Calculated properties

Q: What does SCAN+rVV10 give for Ta2Ti3Mn (space group R-3m)?
A: The density of states within about 0.2 eV of the Fermi level is 0.807 states/eV per atom.

Task: estimate the DFT (r2SCAN) result for CsGaNH (space group P3m1).
Answer: density 5.459 g/cm³, mean distance to the nearest neighbour 2.043 Å, lattice constant a 3.389 Å, lattice constant c 6.657 Å and mean distance from the N site to its 3 nearest neighbours 2.044 Å

Task: estimate the DFT (r2SCAN) result for Ni3Bi (space group Fmmm).
Answer: density 11.80 g/cm³, mean distance to the nearest neighbour 2.666 Å and mean distance from Bi to its 12 nearest neighbours 2.676 Å

Q: What does r2SCAN0 give for ordered Ba0.75Ca0.25Te (space group Cmmm) (-1% biaxial strain in the (001) plane)?
A: The calculated band gap is 3.1 eV.

Q: What does rev-vdW-DF2 give for AlGaSb2O8 (space group P2) (+1% biaxial strain in the (001) plane, other dimensions held)?
A: The calculated smallest direct gap is 1.655 eV.

Task: estimate the optB88-vdW result for ScInZr2C4 (space group Cmmm).
Answer: density of states within about 0.2 eV of the Fermi level 0.553 states/eV per atom

Task: estimate the hybrid DFT (HSE06) result for Cu3AsTe4 (space group I-42m) (-1% uniaxial strain along [100]).
Answer: calculated band gap 0.0 eV

Task: estimate the hybrid DFT (HSE06) result for ScTiSnN (space group P-3m1).
Answer: formation energy -1.2 eV/atom

Q: What does MACE-MPA-0 (machine-learned potential) give for TiCoPtCu (space group F-43m)?
A: The formation energy is -0.4 eV/atom.

Q: What does BLYP give for 3R β-CuCNS?
A: The volume is 19 Å³/atom.
Experiment gives CuCNS (Pbca) a volume of 16.53 Å³/atom (diffraction).

Task: estimate the DFT (r2SCAN) result for ReIr5 (space group Cmmm).
Answer: density of states within about 0.2 eV of the Fermi level 0.740 states/eV per atom

Q: What does SCAN+rVV10 give for CdSn2I6 (space group C2/m)?
A: The volume is 40 Å³/atom.

Q: What does DFT-LDA give for Cd2HgMgSSe3 (space group Pm)?
A: The volume is 26 Å³/atom.

Q: What does optB88-vdW give for CaMnTe2O8 (space group C2/m)?
A: The formation energy is -1.6 eV/atom.

Q: What does DFT (r2SCAN) give for SrCaYAgSe4 (space group P2/m) (-1.6% biaxial strain in the (001) plane)?
A: The energy relative to the unstrained cell is 4.079 meV/atom and the mean in-plane stress, positive in tension is -1.577 GPa.

Task: estimate the DFT (r2SCAN) result for Ca2Co3Au (space group R-3m).
Answer: lowest optical phonon at the zone centre (negative if imaginary) 111.5 cm⁻¹

Task: estimate the PET-OMAD-S (machine-learned potential) result for ordered Si0.4Ge0.6 (space group C2/m).
Answer: volume 22 Å³/atom

Task: estimate the DFT (PBEsol) result for rock-salt MgS (space group Fm-3m).
Answer: volume 17 Å³/atom
Experiment gives MgS (Fm-3m) a volume of 17.61 Å³/atom (diffraction).

Q: What does DD-PBE0 give for MgZn2Te3 (space group Pmn21)?
A: The calculated band gap is 2.4 eV.

Task: estimate the DFT (r2SCAN) result for LaNi2Ag3 (space group P6/mmm).
Answer: density 8.868 g/cm³, mean distance to the nearest neighbour 2.735 Å, lattice constant a 5.392 Å, lattice constant c 4.312 Å and mean distance from the Ni site to its 12 nearest neighbours 2.886 Å

Q: What does r2SCAN+SOC give for HfCuGe (space group P63mc) (on the lattice of HfCuSn)?
A: The density of states within about 0.2 eV of the Fermi level is 0.339 states/eV per atom.

Task: estimate the SevenNet-0 (machine-learned potential) result for MoRu4Al3 (space group P4/mmm) (remark: without LO-TO splitting).
Answer: highest zone-center phonon 355 cm-1

Q: What does DFT (r2SCAN) give for GaAl6Sb7 (space group R3m)?
A: The formation energy is -0.3 eV/atom.

Task: estimate the mTASK result for SnHgTeSe (space group Cm).
Answer: calculated band gap 0.7 eV